Calculations on Fe₂PtNi₅ (No. 65) (+0.5% biaxial strain in the (001) plane) with DFT (PBEsol) yield a unit cell dimension a of 7.175 Å, a length of lattice vector b of 7.178 Å, a unit cell dimension c of 3.522 Å, a mass per unit volume of 10.99 g/cm³, a mean NN distance of 2.473 Å and a shortest Ni–neighbor distance in the first coordination shell of 2.440 Å.
With DFT (r2SCAN), we obtain for CrTi₂HfC₂N₂ (No. 8) (Cm order with 58% unlike pairs) a unit cell dimension a of 10.14 Å, a length of lattice vector b of 3.091 Å, a unit cell dimension c of 10.66 Å, a mass per unit volume of 7.651 g/cm³ and a mean NN distance of 2.112 Å.
With DFT (r2SCAN), we obtain for VTiTaGe3 (Imm2) (at 15 GPa) a unit cell dimension a of 3.539 Å, a length of lattice vector b of 4.997 Å, a unit cell dimension c of 10.50 Å, a mass per unit volume of 8.900 g/cm³, a mean NN distance of 2.460 Å and a shortest Ge–neighbor distance in the first coordination shell of 2.415 Å.
Calculations on RuZrNbN₂ (No. 160) with DFT (r2SCAN) yield a unit cell dimension a of 3.134 Å, a unit cell dimension c of 21.98 Å, a mass per unit volume of 8.345 g/cm³ and a mean NN distance of 2.142 Å.
Calculations on Ba₂WCuO₆ (No. 139) with DFT (r2SCAN) yield a unit cell dimension a of 5.556 Å, a unit cell dimension c of 8.758 Å, a mass per unit volume of 7.592 g/cm³, a mean NN distance of 2.108 Å, a shortest Cu–neighbor distance in the first coordination shell of 1.991 Å and a first-shell Cu bond distance (max.) of 1.991 Å.
With DFT (r2SCAN), we obtain for kravtsovite (PdAg₂S) a unit cell dimension a of 8.043 Å, a length of lattice vector b of 5.811 Å, a unit cell dimension c of 5.951 Å, a mass per unit volume of 8.458 g/cm³ and a mean NN distance of 2.454 Å. In experiments on PdAg2S (Cmcm), a = 7.984, b = 5.926, c = 5.745 Å (powder X-ray diffraction, on the paper's own axes).
Calculations on C₂₄H₁₂ (No. 14) with r2SCAN+D3(BJ) yield a unit cell dimension a of 9.899 Å, a unit cell dimension c of 15.81 Å, a mass per unit volume of 1.467 g/cm³, a mean NN distance of 1.195 Å, a lattice parameter β (conventional cell) of 110.4 degrees and a shortest C–neighbor distance in the first coordination shell of 1.082 Å. Experimentally, it has a = 10.049, c = 16.094 Å (on the paper's own axes).
With DFT (r2SCAN), we obtain for Ga₂PAs (No. 166) a unit cell dimension a of 3.925 Å, a unit cell dimension c of 39.03 Å, a mass per unit volume of 4.695 g/cm³ and a mean NN distance of 2.376 Å.
Calculations on Ba2MnP2O8 (C2/m) with hybrid DFT (HSE06) yield a unit cell dimension a of 12.21 Å, a length of lattice vector b of 5.292 Å, a unit cell dimension c of 6.893 Å, a mass per unit volume of 4.008 g/cm³, a mean NN distance of 1.753 Å and a lattice parameter β (conventional cell) of 104.8 degrees.
With DFT (r2SCAN), we obtain for ScTa2Ga4 (I4/mmm) (-0.75% biaxial strain in the (001) plane) a unit cell dimension a of 6.550 Å, a unit cell dimension c of 5.519 Å, a mass per unit volume of 9.618 g/cm³, a mean NN distance of 2.666 Å, a shortest Ga–neighbor distance in the first coordination shell of 2.597 Å and a first-shell Ga bond distance (max.) of 2.921 Å.
With DFT (r2SCAN), we obtain for CrFePt₆ (No. 123) a unit cell dimension a of 5.506 Å, a unit cell dimension c of 3.905 Å, a mass per unit volume of 17.93 g/cm³, a mean NN distance of 2.745 Å, a shortest Pt–neighbor distance in the first coordination shell of 2.738 Å and a first-shell Pt bond distance (max.) of 2.769 Å.
With DFT (r2SCAN), we obtain for Y₂Ga₂Ge₂N (No. 139) (at 7.5 GPa) a unit cell dimension a of 4.156 Å, a unit cell dimension c of 14.14 Å, a mass per unit volume of 6.482 g/cm³, a mean NN distance of 2.337 Å, a shortest Y–neighbor distance in the first coordination shell of 2.280 Å and a first-shell Y bond distance (max.) of 2.280 Å.